DFT results

According to GGA-PBEsol, In5Au2SnSb (space group Imm2) has a heat of formation of -0.10 eV atom⁻¹.
At the r²SCAN level, orthorhombic CuCo5 (space group Cmmm, #65) ((100)-plane biaxial strain: +1.5%) shows an a-axis length of 3.546 Å, a b-axis length of 10.21 Å, a lattice parameter c of 3.670 Å, a mass per unit volume of 8.955 g/cm³, a mean NN distance of 2.441 Å and a d_min(Co–first shell) of 2.406 Å.
According to BEEF-vdW, Zr2PdCu (space group P4/mmm) (-1% uniaxial strain along [110]) has a theoretical band gap of 0.00 eV.
According to optPBE-vdW, monoclinic C6H11Cl3O2 (space group P2_1/c, #14) has a volume per atom of 10.3 Å3/atom. When it is measured, the volume is 11.18 Å³/atom (203 K, diffraction).
At the GW (G₀W₀@PBE) level, trigonal ordered In0.5Al0.5Sb (space group P3m1, #156) shows a theoretical band gap of 0.86 eV.
At the r²SCAN level, monoclinic ordered Hf2Zr0.5Ti0.5N2O3 (space group Cm, #8) (under 6 GPa) shows a strong optical absorption onset E_onset at 10 μm⁻¹ of 2.983 eV, a 589 nm reflectivity of 18.81 %, an optical constant n at 589 nm of 2.532, an imaginary part of the refractive index at 589 nm of 0.000, an optical constant n at 193 nm of 2.426 and an imaginary part of the refractive index at 193 nm of 1.027.
According to GGA-PBEsol, orthorhombic CoPt6Fe5 (space group Cmmm, #65) has a net magnetization of 1.54 μB per atom.
At the HISS+SOC level, orthorhombic LaZnGa (space group Imma, #74) (remark: doubtful: it includes the strain energy of another functional's geometry) shows a relative energy vs. the Imm2 polymorph of 89.89 meV atom⁻¹.
At the GGA-PBEsol level, monoclinic ordered Mg0.8Zn0.2Se0.2Te0.8 (space group Cm, #8) ((001)-plane biaxial strain: +1.5%) shows a strain-induced change in total energy of 2.127 meV atom⁻¹ and a direction-averaged in-plane stress σ_ip (positive for tension) of 0.748 GPa.
According to r2SCAN+D3(BJ), 1T-Sc2CCl2 has a hole conductivity effective mass (directional harmonic mean) of 1.022 m_e.
At the SevenNet-l3i5 (machine-learned potential) level, tetragonal SmLa2O4Cl (space group P4/mmm, #123) shows a volume per atom of 19.4 Å3/atom.
According to GGA-PBEsol, orthorhombic Nb5Ir (space group Cmmm, #65) has a heat of formation of -0.27 eV atom⁻¹.
According to r²SCAN, tetragonal MgZrZn (space group P4/nmm, #129) has an average DOS within approximately ±0.2 eV of the Fermi level of 0.523 states/eV per atom.
According to GGA-PBEsol, tetragonal Mn2IrCo2PdGa2 (space group P-4m2, #115) (+2.4% (001) biaxial strain, out-of-plane dimension fixed) has an average DOS within approximately ±0.2 eV of the Fermi level of 0.373 states/eV per atom, a near-E_F spin polarization of 61.55 %, a largest single-site spin moment (m_max) of 3.280 μB, a strain-induced change in total energy of 18.48 meV atom⁻¹ and a direction-averaged in-plane stress σ_ip (positive for tension) of 9.352 GPa.
At the GW (G₀W₀@PBEsol) level, GaBN2 (space group R3m) shows a theoretical band gap of 4.09 eV.
According to DFT-LDA, AlGa (space group R-3m) (-1.5% biaxial strain in the (0001) plane, other dimensions held) (remark: without LO-TO splitting) has a highest Γ-point phonon frequency of 273 cm^-1.
According to optPBE-vdW, rhombohedral FeCoPt5 (space group R3m, #160) has a net magnetization of 0.87 μB per atom.
According to r2SCAN-L, orthorhombic Nb3Cr (space group Immm, #71) has a heat of formation of 0.09 eV atom⁻¹.
At the GGA-PBEsol level, cubic tantalum (Ta) (space group Im-3m, #229) ((111)-plane biaxial strain: -0.5%) shows an average DOS within approximately ±0.2 eV of the Fermi level of 1.325 states/eV per atom, an average v_F of 6.095 10⁵ m/s, a strain-induced change in total energy of 0.897 meV atom⁻¹ and a direction-averaged in-plane stress σ_ip (positive for tension) of -1.642 GPa.
At the GFN1-xTB (tight binding) level, cubic SiN2 (space group Pa-3, #205) (under uniaxial strain of -1.2% in the [001] direction) shows a volume per atom of 7.6 Å3/atom.
According to RS-DDH, tetragonal ZrGe4SiN8 (space group I-4, #82) has a theoretical direct gap E_g,dir of 3.297 eV.
According to PET-OMat-S (machine-learned potential), hexagonal Sc3YN2 (space group P6_3/mmc, #194) has a compression modulus of 89 GPa.
At the CHGNet 0.3.0 (machine-learned potential) level, monoclinic ordered AgSnSi0.5Ge0.5Se4 (space group C2, #5) ((010)-plane biaxial strain: -3%) (remark: doubtful: it relaxed to a cell whose proportions differ from the given one's by over 8%) shows a strain-induced change in total energy of 1.819 meV atom⁻¹ and a direction-averaged in-plane stress σ_ip (positive for tension) of -0.353 GPa.
According to DFT-LDA, tetragonal V2PdLi (space group P4/mmm, #123) has a heat of formation of 0.06 eV atom⁻¹.